DFT results

- RbFe₂Te₃ in Cmcm: GGA-PBEsol cell length a 10.12 Å, length of lattice vector b 12.14 Å, c-axis lattice parameter 5.609 Å; vs experimental value: a = 10.126, b = 12.486, c = 5.921 Å (single crystal, single-crystal diffraction, on the paper's own axes)
- HfFe₄Pd in F4̄3m, neutral palladium-on-hafnium antisite (Pd_{Hf}), 24-atom host supercell, chemical potentials taken from the elemental phases: HSE (remark: doubtful: it includes the strain energy of another functional's geometry) defect formation enthalpy ΔHf 0.4 eV
- Ag3NO3Se in R3c, Br substituting for O, 1 in 12: HSE (remark: doubtful: the run may have ended in a false, metastable or unconverged electronic or spin state) calculated largest gap near EF 1.832 eV
- MgFe₃O₅ in Cmcm: r²SCAN (remark: not the ground state) total magnetic moment per atom 1.6 μ_B/atom
- LuVO₄ in C2/c, rhenium-for-lutetium substitution (Re_{Lu}), 1 in every 4 substituted: TM total magnetic moment per cell 4 μ_B, maximum local spin moment 2.182 μ_B
- Ba₃SrIr₂O₉ in P3̄m1: r²SCAN DOS within ~0.4 eV of EF 0.268 states/eV per atom, near-EF spin polarization -79.43 %, maximum local spin moment 1.157 μ_B
- Ta₄Nb₅ in P3̄m1: PET-OMat-S (machine-learned potential) formation energy per atom 0.0 eV atom⁻¹
- thiospinel NiRh₂S₄: MS2 DOS within ~0.4 eV of EF 0.606 states/eV per atom
- Pd₂SnSe₃ in P3̄, neutral helium interstitial (Heᵢ), supercell size: 36 atoms: HSE DOS within ~0.4 eV of EF 0.423 states/eV per atom
- HfZn₃Ga₃ in R3̄m: GGA-PBEsol formation energy per atom -0.2 eV atom⁻¹
- Ti₅V₃C₂N₂ (010) in Cm, film thickness 10.2 Å: r2SCAN+rVV10 (remark: doubtful: differences from other cells or methods may come from unequal k-meshes, smearings or other settings) maximum local spin moment 1.649 μ_B
- SnPt₂STe₃Se₂ in Cm: optB88-vdW (remark: doubtful: it includes the strain energy of another functional's geometry) mixing energy relative to SnPt₂SSe₅ and SnPt₂STe₅ in the Cm structure 22.02 meV/atom
- MnFe3Se4 in P-42m, Te substituting for Se, 1 in 16: GGA-PBEsol DOS within ~0.4 eV of EF 0.970 states/eV per atom, near-EF spin polarization -26.98 %, total magnetic moment per cell 0.911 μ_B, maximum local spin moment 2.308 μ_B
- MgCd2S3 in Cmc21: r²SCAN calculated minimum direct energy gap 2.404 eV
- Hf3CrAl3Ge2 in P31m, neutral Hf interstitial, 27-atom cell: vdW-DF-cx DOS within ~0.4 eV of EF 0.592 states/eV per atom
- BaAg₂SnS₂Se₂ (100) in C2, film thickness 8.2 Å: r²SCAN conduction band minimum below the vacuum level 3.8 eV
- Mg₂La₃Au₃Sn (010) in Amm2, film thickness 6.5 Å: r²SCAN calculated E_gap 0.0 eV
- 6H-SiC, selenium-for-silicon substitution (Se_{Si}) (site 3 of 3), 1 in every 24 substituted: vdW-DF2 calculated largest gap near EF 0.835 eV, calculated energy separation between the highest filled and lowest empty states 0.000 eV; vs experimental value: undoped SiC (6H, P63mc): band gap = 3.02 eV (indirect)
- Cs2OsO2F4 in C2/m, (010) surface, 9.5 Å film: GGA-PBEsol calculated minimum direct energy gap 0.602 eV
- Zr₃S₅Te in P31m: PET-MAD-S 1.6+D3(BJ) (machine-learned potential) (remark: without LO-TO splitting) maximum zone-center phonon frequency (no LO-TO splitting) 314 cm^-1
- Mo5Al3 in I4/mcm, (001) surface, 8.8 Å film: HSE electron work function 4.4 eV
- TaSnS₄ in P2₁/m, 2D sheet, 1L nanosheet: rVV10 (remark: doubtful) DOS within ~0.2 eV of EF 0.239 states/eV per atom
- La₄YSe₅ (001) in I4/m, film thickness 9.0 Å: GGA-PBEsol (remark: doubtful) DOS within ~0.2 eV of EF 0.513 states/eV per atom
- In₃BiSSeTe₄ in Cm: OFR2 DOS within ~0.4 eV of EF 0.332 states/eV per atom